At the rVV10 level, 1T-TiSe$_2$ (uniaxially strained by +3.6% along [11-20]) (remark: without LO-TO splitting) shows a maximum zone-center phonon frequency (no LO-TO splitting) of 272 cm^-1.

At the DFT-r2SCAN level, IrIn$_6$ (P4/mmm) (+3% biaxial strain parallel to (110), zero out-of-plane strain) (remark: without LO-TO splitting) shows a maximum zone-center phonon frequency (no LO-TO splitting) of 145 cm^-1.

According to DFT-r2SCAN, BaAg2GaGe (I4mm) (remark: without LO-TO splitting) has a maximum zone-center phonon frequency (no LO-TO splitting) of 184 cm^-1.

According to DFT-PBEsol, brownmillerite Sr2In2O5 (Ima2) (+2.4% biaxial strain in the (100) plane) (remark: without LO-TO splitting) has a maximum zone-center phonon frequency (no LO-TO splitting) of 615 cm^-1.

At the DFT-PBEsol level, KNa$_4$CuO$_2$Se (P4/mmm) (uniaxially strained by -3% along [001]) (remark: without LO-TO splitting) shows a maximum zone-center phonon frequency (no LO-TO splitting) of 697 cm^-1.

At the DFT-PBEsol level, IrRhCuSi (F-43m) (remark: without LO-TO splitting) shows a maximum zone-center phonon frequency (no LO-TO splitting) of 271 cm^-1.

According to DFT-PBEsol, Pd4Ag3 (I4/mmm) (on the lattice of Au4Ag3) (remark: without LO-TO splitting) has a maximum zone-center phonon frequency (no LO-TO splitting) of 167 cm^-1.

According to PET-OMat-S (machine-learned potential), TaHfMo$_4$ (P-3m1) (remark: without LO-TO splitting) has a maximum zone-center phonon frequency (no LO-TO splitting) of 217 cm^-1.

At the DFT-r2SCAN level, Ga4Te3Se3 (P1) (at 2 GPa) (remark: without LO-TO splitting) shows a maximum zone-center phonon frequency (no LO-TO splitting) of 280 cm^-1.

At the DFT-HSE06 level, Fr2AgGaF6 (Fm-3m) (remark: without LO-TO splitting) shows a maximum zone-center phonon frequency (no LO-TO splitting) of 498 cm^-1.

At the DFT-r2SCAN level, PbCd$_2$SeTe$_2$ (Cm) (uniaxially strained by -1.5% along [010]) (remark: without LO-TO splitting) shows a maximum zone-center phonon frequency (no LO-TO splitting) of 181 cm^-1.

At the Stillinger-Weber (force field) level, Cd4Hg4S7Se (P3m1) (remark: without LO-TO splitting) shows a maximum zone-center phonon frequency (no LO-TO splitting) of 367 cm^-1.

According to HSE06+D3(BJ), OCl$_2$ (I4$_1$/amd) (remark: without LO-TO splitting) has a maximum zone-center phonon frequency (no LO-TO splitting) of 715 cm^-1.

At the DFT-PBEsol level, Ba$_2$SnBiO$_6$ (Fm-3m) (remark: without LO-TO splitting) shows a maximum zone-center phonon frequency (no LO-TO splitting) of 653 cm^-1.

At the Tersoff (force field) level, Ge$_3$Si$_7$ (R3m) (remark: without LO-TO splitting) shows a maximum zone-center phonon frequency (no LO-TO splitting) of 520 cm^-1. As measured, Ge3Si7 (alloy, Fd-3m) has a highest zone-centre phonon of 499 cm⁻¹ (film, Raman).

At the DFT-PBEsol level, In$_2$PAs (R3m) (remark: without LO-TO splitting) shows a maximum zone-center phonon frequency (no LO-TO splitting) of 318 cm^-1.

According to DFT-PBEsol, NbW$_4$Mo (C2/m) (at 2 GPa) (remark: without LO-TO splitting) has a maximum zone-center phonon frequency (no LO-TO splitting) of 274 cm^-1.

At the DFT-r2SCAN level, Sr$_4$ZnIn (P4/mmm) (uniaxially strained by -2.4% along [001]) (remark: without LO-TO splitting) shows a maximum zone-center phonon frequency (no LO-TO splitting) of 115 cm^-1.

According to DFT-r2SCAN, Ca2GeO4 (Fddd) (remark: without LO-TO splitting) has a maximum zone-center phonon frequency (no LO-TO splitting) of 764 cm^-1.

According to DFT-PBEsol, Ir2Ni (Immm) (remark: without LO-TO splitting) has a maximum zone-center phonon frequency (no LO-TO splitting) of 221 cm^-1.

At the PET-MAD-S 1.6 (machine-learned potential) level, CuSn$_4$ (Ccce) (uniaxially strained by +2% along [010]) (remark: doubtful; without LO-TO splitting) shows a maximum zone-center phonon frequency (no LO-TO splitting) of 156 cm^-1.

At the DFT-r2SCAN level, K$_3$Na$_6$As$_2$P (Immm) (under biaxial strain of -1.5% in the (010) plane) (remark: without LO-TO splitting) shows a maximum zone-center phonon frequency (no LO-TO splitting) of 210 cm^-1.

According to MACE-MPA-0 (machine-learned potential), KTiO$_3$ (C2/m) (remark: without LO-TO splitting) has a maximum zone-center phonon frequency (no LO-TO splitting) of 902 cm^-1.

At the DFT-PBEsol level, PdPbCl6 (R-3m) (remark: without LO-TO splitting) shows a maximum zone-center phonon frequency (no LO-TO splitting) of 324 cm^-1.